DFT results

PBEsol gives Ag3Au3Sn2 (Pm, #6) (in the Ag3Cu3Sn2 lattice) a mean NN distance of 2.780 Å and an average nearest-neighbor distance at the 12-coordinate Au site of 2.836 Å.
PET-OMAD-S (machine-learned potential) predicts that rock-salt TaC (at p = 2.5 GPa) (remark: without LO-TO splitting) has a highest phonon wavenumber at q = 0 (without LO–TO splitting) of 572 cm-1.
PBE predicts that CsCl-type RuSi (Pm-3m, #221) (at p = 12 GPa) (remark: without LO-TO splitting) has a highest phonon wavenumber at q = 0 (without LO–TO splitting) of 261 cm-1.
HSE06 gives a freestanding sheet of VCrCl6 (ε_biax = +3% in plane) a total magnetic moment per atom of 0.62 μ_B/atom.
PBE predicts that Co5Ru3Si2Ge2 (Pmm2, #25) has a mass per unit volume of 8.979 g/cc, a mean NN distance of 2.379 Å, a length of lattice vector a of 3.871 Å, a unit-cell parameter b of 5.125 Å, a c-axis length of 7.451 Å and an average Ru-site bond length (first coordination sphere) of 2.695 Å.
SCAN gives TaW3Mo2N6 (P3m1, #156) a density of states within about 0.4 eV of the Fermi energy of 0.486 states/eV per atom.
PW91 predicts that a sheet of SnSb2Te4 (-1.2% biaxial strain in its plane) has a computed lowest direct band-gap energy E_dir of 0.838 eV.
HSE06@PBE predicts that LaAgSeTe (R3m) has a computed band gap of 2.45 eV.
TPSS gives InGa2SbAs2 (P3m1, #156) (remark: doubtful: it includes the strain energy of another functional's geometry) a ΔE_f of -0.18 eV per atom.
AM05 gives W2Mo (P-3m1) a computed band gap of 0.00 eV.
As measured, PtSi (Pnma) has a volume of 14.95 Å³/atom (diffraction). PBE gives PtSi (Fm-3m, #225) a volume per atom of 16.1 Å³ per atom.
PBEsol gives Fe6CoPd (Amm2, #38) a total magnetic moment per atom of 2.24 μ_B/atom.
HSEsol gives BaMnAsBi (I4/mmm, #139) a total magnetic moment per atom of 0.00 μ_B/atom.
PBE+D3(BJ) predicts that MgCd3Zn2O6 (Cm, #8) (under biaxial strain of -0.8% in the (001) plane) has a computed band gap of 0.36 eV.
GFN1-xTB (tight binding) predicts that CuPt-ordered Al0.5Ga0.5As has a volume per atom of 22.8 Å³ per atom.
B3LYP predicts that Pb2ZrHfO6 (P4/mmm, #123) has a computed band gap of 3.99 eV.
r2SCAN gives ordered ZrSe0.75S0.25 (Pm-3m, #221) (remark: without LO-TO splitting) a highest phonon wavenumber at q = 0 (without LO–TO splitting) of 231 cm-1.
HSEsol predicts that Ag2CoSnS4 (Fmm2, #42) has a highest spin moment of any atom of 2.408 μB.
PBEsol gives a freestanding sheet of NbMoS2Se2 a mean NN distance of 2.459 Å, a geometric thickness (center to center of the outermost atoms) of 3.366 Å, a length of lattice vector a of 3.293 Å, a unit-cell parameter b of 5.700 Å and an average nearest-neighbor distance at the 6-coordinate Nb site of 2.522 Å.
PBE gives Fe3PtNi8 (Pmmm, #47) a total magnetic moment per atom of 1.16 μ_B/atom.
PBEsol predicts that ordered Mg0.5Zn0.5O (C2/m, #12) has a length of lattice vector a of 5.199 Å, a unit-cell parameter b of 8.995 Å, a c-axis length of 5.205 Å, a mass per unit volume of 5.292 g/cc, a mean NN distance of 2.104 Å and a ∠(a, c) of the conventional cell of 109.7 °.
r²SCAN+rVV10 gives ordered Si0.5Ge0.5 (I-4m2, #119) a density of states within about 0.2 eV of the Fermi energy of 0.341 states/eV per atom and a ⟨v_F⟩ of 13.66 10⁵ m/s.
Experimentally, unstrained TiO2 (P42/mnm) has a volume of 10.39 Å³/atom (diffraction). Buckingham (force field) predicts that rutile TiO2 (P42/mnm, #136) (under biaxial strain of -1.2% in the (100) plane) has a volume per atom of 10.0 Å³ per atom.
revPBE gives AuLi2AsTe4 (P-42m, #111) a density of states within about 0.2 eV of the Fermi energy of 0.342 states/eV per atom.